DFT results

| crystal | space group | case | experiment | method | atomic volume [Å³/atom] |
|---|---|---|---|---|---|
| monoclinic AlNbO4 | C2/m | +0.5% uniaxial strain along [100] | - | PET-OMat-S+D3(BJ) (machine-learned potential) | 12.1 |
| CdTiH3F3 | Pmmm | - | - | DFT-PBEsol | 15.0 |
| scandium barium niobium oxide (ScBa2NbO6) | P4/mmm | (001)-plane biaxial strain: +1.6% | - | DFT-PBE | 14.6 |
| yttrium nickel silicide (YNiSi3) | Cmmm | - | YNiSi3 (Amm2): volume = 16.59 Å³/atom (diffraction) | DFT-PBE | 16.4 |
| NiAs-type TiSe | - | - | volume = 17.06 Å³/atom (diffraction) | DFT-r2SCAN | 17.2 |
| BiSbSeTe2 | Cm | (001)-plane biaxial strain: +2% | - | PBE+D3(BJ) | 31.5 |
| strontium zirconium titanium oxide (Sr2ZrTiO6) | I4/m | uniaxially strained by -2.25% along [110] | - | rigid-ion Morse (force field) | 13.0 |
| ordered Si0.375Ge0.625 | Cm | (001)-plane biaxial strain: +1% | - | GFN1-xTB (tight binding) | 23.6 |
| AlB7N8 | P-6m2 | - | - | r²SCAN+D3(BJ) | 9.8 |
| ordered Mg0.5Zn0.5Se | P3m1 | (0001)-plane biaxial strain: -0.8% | - | DFT-PBEsol | 23.9 |
| AgCuIn intermetallic | P3m1 | - | - | PET-OMat-S (machine-learned potential) | 17.5 |
| InGa5AsSb5 | Pmm2 | - | - | PET-OMat-S (machine-learned potential) | 30.0 |